We ran HSE06 hybrid DFT on monoclinic KRbPdO2 in C2/m, No. 12 and found that its calculated band gap is 3.18 eV.
When rocksalt HfN in Fm-3m, No. 225 (+2.4% uniaxial strain along [111]) is calculated with DFT (PBEsol), the volume is 11.4 Å³ per atom. In the lab, unstrained HfN (Fm-3m) shows a volume of 11.53 Å³/atom (diffraction).